Q: What does DFT-LDA give for Ga$_4$PAsSb$_2$ (I-42m, no. 121) (remark: doubtful: the gap is so narrow that the bands may be crossed or inverted)?
A: The computed lowest direct band-gap energy E$_{dir}$ is 0.099 eV.

Task: estimate the HSE06 hybrid DFT result for LuKO2 (R-3m).
Answer: computed lowest direct band-gap energy E$_{dir}$ 2.290 eV

Q: What does HSE06 hybrid DFT give for Pb$_3$Sn$_2$Se$_5$ (I4/mmm, no. 139)?
A: The computed lowest direct band-gap energy E$_{dir}$ is 0.197 eV.

Task: estimate the PBEsol+D3(BJ) result for Al$_2$GeS (I-42d, no. 122) (at p = 6 GPa).
Answer: computed lowest direct band-gap energy E$_{dir}$ 1.356 eV

Q: What does HSE06 hybrid DFT give for CaPb2S3 (I4/mmm)?
A: The computed lowest direct band-gap energy E$_{dir}$ is 1.628 eV.

Task: estimate the r2SCAN+D3(BJ) result for CS$_{14}$ (R-3m, no. 166) (at p = 1 GPa).
Answer: computed lowest direct band-gap energy E$_{dir}$ 2.667 eV

Q: What does HSEsol give for HfTi$_7$O$_{16}$ (P1, no. 1) (+2% axial strain along [001] at fixed cross-section)?
A: The computed lowest direct band-gap energy E$_{dir}$ is 3.867 eV.

Task: estimate the HSE06+D3 result for CS$_2$ (P4$_2$/mnm, no. 136).
Answer: computed lowest direct band-gap energy E$_{dir}$ 4.058 eV

Q: What does HSE06 hybrid DFT give for C3H6MoN2O6 (P21/m)?
A: The computed lowest direct band-gap energy E$_{dir}$ is 4.155 eV.

Q: What does mBJ give for Ba$_3$P$_2$O$_2$Se$_6$ (P-3m1, no. 164)?
A: The computed lowest direct band-gap energy E$_{dir}$ is 2.017 eV.

Q: What does PBE0 give for YLuO$_3$ (Pnma, no. 62) (-1.5% (100) biaxial strain)?
A: The computed lowest direct band-gap energy E$_{dir}$ is 6.973 eV.

Task: estimate the PBE0 result for dreyerite (BiVO$_4$) (+2.4% (001) biaxial strain).
Answer: computed lowest direct band-gap energy E$_{dir}$ 4.711 eV

As measured, GeO2 (P42/mnm) has a band gap of 4.6 eV (rutile).
Q: What does r2SCAN meta-GGA give for argutite (GeO$_2$)?
A: The computed lowest direct band-gap energy E$_{dir}$ is 2.273 eV.

Q: What does HSE06 hybrid DFT give for LiCa2AgCl6 (R3) (-1% biaxial strain in the (0001) plane)?
A: The computed lowest direct band-gap energy E$_{dir}$ is 5.305 eV, the E$_{strain}$ is 0.804 meV/atom and the average in-plane stress (tensile positive) is -0.437 GPa.

Q: What does TPSSh give for CO$_2$ (Pnma, no. 62) (at p = 3 GPa)?
A: The computed lowest direct band-gap energy E$_{dir}$ is 8.258 eV.

Task: estimate the DFT (PBEsol) result for La$_5$AgS$_8$ (I-4, no. 82) (+0.8% (100) biaxial strain).
Answer: computed lowest direct band-gap energy E$_{dir}$ 1.725 eV

Q: What does r2SCAN meta-GGA give for Ba$_2$Sr$_2$Se$_3$Te (Pmmm, no. 47)?
A: The computed lowest direct band-gap energy E$_{dir}$ is 2.223 eV.

Task: estimate the HSE06 hybrid DFT result for thortveitite-type In$_2$Si$_2$O$_7$ (-4.5% (010) biaxial strain).
Answer: computed lowest direct band-gap energy E$_{dir}$ 4.789 eV, E$_{strain}$ 41.60 meV/atom and average in-plane stress (tensile positive) -12.09 GPa

Task: estimate the HSE06 hybrid DFT result for Sn$_3$HfSSe$_7$ (Cm, no. 8) ([010] axis strained uniaxially by +1%).
Answer: computed lowest direct band-gap energy E$_{dir}$ 0.999 eV

Q: What does HSE06+D3 give for FeNb2S6 (Cm) (+0.8% uniaxial strain along [010])?
A: The computed lowest direct band-gap energy E$_{dir}$ is 1.886 eV, the E$_{strain}$ is 0.460 meV/atom and the σ (uniaxial, tension positive) is 1.148 GPa.

As measured, HfO2 (monoclinic, P21/c) has a smallest direct gap of 5.61 eV (powder, 300 K, diffuse reflectance).
Q: What does HSE06 hybrid DFT give for HfO2 (P42/nmc)?
A: The computed lowest direct band-gap energy E$_{dir}$ is 6.450 eV.

Task: estimate the HSE06 hybrid DFT result for MgCdO$_2$ (Pmmn, no. 59).
Answer: computed lowest direct band-gap energy E$_{dir}$ 3.102 eV

Q: What does RS-DDH give for C$_4$H$_5$N$_3$O$_2$ (P1, no. 1) (at p = 6 GPa)?
A: The computed lowest direct band-gap energy E$_{dir}$ is 3.922 eV.

In the lab, unstrained MgGeO3 (Pbca) shows an optical gap of 5.68 eV (polycrystal, 295 K, diffuse reflectance).
Task: estimate the DD-RSH-CAM result for MgGeO$_3$ ilmenite ([1-100] axis strained uniaxially by -1.5%).
Answer: computed lowest direct band-gap energy E$_{dir}$ 7.953 eV

Task: estimate the HSE06 hybrid DFT result for FePtAs$_6$ (C2/m, no. 12).
Answer: computed lowest direct band-gap energy E$_{dir}$ 0.343 eV

Q: What does vdW-DF-cx give for MgCdZn$_2$Te$_4$ (Amm2, no. 38)?
A: The computed lowest direct band-gap energy E$_{dir}$ is 1.064 eV.

Q: What does HSE12s give for Rb2Pb2PAs (P3m1)?
A: The computed lowest direct band-gap energy E$_{dir}$ is 0.886 eV.

When Bi2Se3 (tetradymite, R-3m) is measured, the band gap is 0.27 eV (298 K).
Task: estimate the r2SCAN0 result for orthorhombic Bi$_2$Se$_3$ (Pnma, no. 62).
Answer: computed lowest direct band-gap energy E$_{dir}$ 2.369 eV

Task: estimate the r2SCAN meta-GGA result for Sn$_2$ZrPbO$_6$ (P4mm, no. 99) (at p = 7.5 GPa).
Answer: computed lowest direct band-gap energy E$_{dir}$ 2.700 eV

Task: estimate the HSE06 hybrid DFT result for arsenopyrite-type IrN$_2$ (-0.75% (100) biaxial strain).
Answer: computed lowest direct band-gap energy E$_{dir}$ 1.795 eV, hole effective mass (harmonic mean over directions) 0.392 m0 and average in-plane stress (tensile positive) -7.829 GPa

Q: What does PBE0-1/3 give for CdAl$_4$SbAs$_3$Se (Pm, no. 6) (+0.75% (100) biaxial strain)?
A: The computed lowest direct band-gap energy E$_{dir}$ is 2.791 eV.

Task: estimate the PBE0 result for ScSiNO$_2$ (Imma, no. 74) (constrained to the LuSiNO$_2$ lattice).
Answer: computed lowest direct band-gap energy E$_{dir}$ 3.458 eV